Compound & Symmetry & System & Theory & Remark & Computed band-gap energy [eV] & lab value \\
\hline
Ag2InGaGeO6 & C2 & - & DD-RSH-CAM & - & 3.28 & - \\
Lu2Pt & Pnma & - & vdW-DF2 & - & 0.00 & - \\
Fe₂Co₉Pd & P3m1, no. 156 & +2% uniaxial strain along [0001] & DFT (PBEsol) & - & 0.00 & - \\
VCrO2 & R-3m & spins up-up-down & hybrid DFT (HSE06) & - & 0.00 & - \\
C₄H₄N₂O₃ & P1̄, no. 2 & at 3 GPa & MGGAC & - & 2.95 & - \\
AgLi₂IrH₆ & P3̄m1, no. 164 & - & DFT (LDA) & - & 1.77 & - \\
V₇Ag & I4/mmm, no. 139 & - & hybrid DFT (HSE06) & - & 0.00 & - \\
YPdAs₂ & P4/nmm, no. 129 & - & hybrid DFT (HSE06) & - & 0.00 & - \\
K2IrF6 & P-3m1 & - & DFT (LDA) & - & 0.00 & - \\
MgSnO₂ & Imma, no. 74 & on the lattice of CdSnO2 & HSEsol & - & 2.53 & - \\
SrCaCu2Al6 & Amm2 & - & hybrid DFT (HSE06) & - & 0.00 & - \\
caesium selenite & P321, no. 150 & - & HSEsol & - & 5.41 & - \\
Fe₅GaSn₂ & P4/mmm, no. 123 & - & OFR2 & - & 0.00 & - \\
YBiO₂Se & Cmcm, no. 63 & +1.2% biaxial strain in the (100) plane & mBJ & - & 2.21 & - \\
CaLuSeS & P4mm & - & HISS & - & 0.00 & - \\
CoNiGeSi & Pm & - & DFT (PBEsol) & - & 0.00 & - \\
Ta₂MoOs & Fm3̄m, no. 225 & +4.5% biaxial strain in the (111) plane, other dimensions held & hybrid DFT (HSE06) & - & 0.00 & - \\
B3N2Sb & Fmm2 & - & HSE06+D3(BJ) & - & 0.00 & - \\
Y3RhAgPdGa3 & P-6 & - & v2-sregTM & - & 0.00 & - \\
YInPb2O7 & Imma & on the lattice of YInRu2O7 & DFT (PBEsol) & - & 0.91 & - \\
CuZn2Ge & P63/mmc & - & DFT (r2SCAN) & - & 0.00 & - \\
ScBiS₃ & P1̄, no. 2 & P-1 order with 58% unlike pairs & hybrid DFT (HSE06) & - & 2.21 & - \\
In₅Ga₃Te₄Se₄ & P3m1, no. 156 & -0.5% biaxial strain in the (0001) plane & r2SCAN+D3(BJ) & - & 0.42 & - \\
NbRu₂Al & Pm3̄m, no. 221 & - & MGGAC & - & 0.00 & - \\
KBiSe₂ & P4/mbm, no. 127 & on the lattice of KAuSe2 & DFT (PBEsol) & - & 0.00 & unstrained KBiSe2 (R-3m): band gap 1.09 eV (powder, diffuse reflectance) \\
Ti₂NbCu₁₂ & I4/m, no. 87 & at 15 GPa & r2SCAN+SOC & - & 0.00 & - \\
Na₂SnBrI₃ & I4mm, no. 107 & at 1.5 GPa & GW (G₀W₀@r2SCAN) & - & 1.40 & - \\
ordered Sc₀.₇₅Al₀.₂₅N & C2/m, no. 12 & - & rev-vdW-DF2 & - & 0.31 & - \\
CdHg₄STe₄ & Imm2, no. 44 & on the lattice of MgHg4STe4 & DFT (PBEsol) & - & 0.00 & - \\
Cd₃Se₂Te & P3m1, no. 156 & - & DFT (LDA) & doubtful: the gap is so narrow that the bands may be crossed or inverted & 0.05 & - \\
Zr3Si4C7 & R3m & - & DFT (r2SCAN) & - & 1.01 & - \\
YGaGe & P6₃/mmc, no. 194 & - & sX-LDA & - & 0.00 & - \\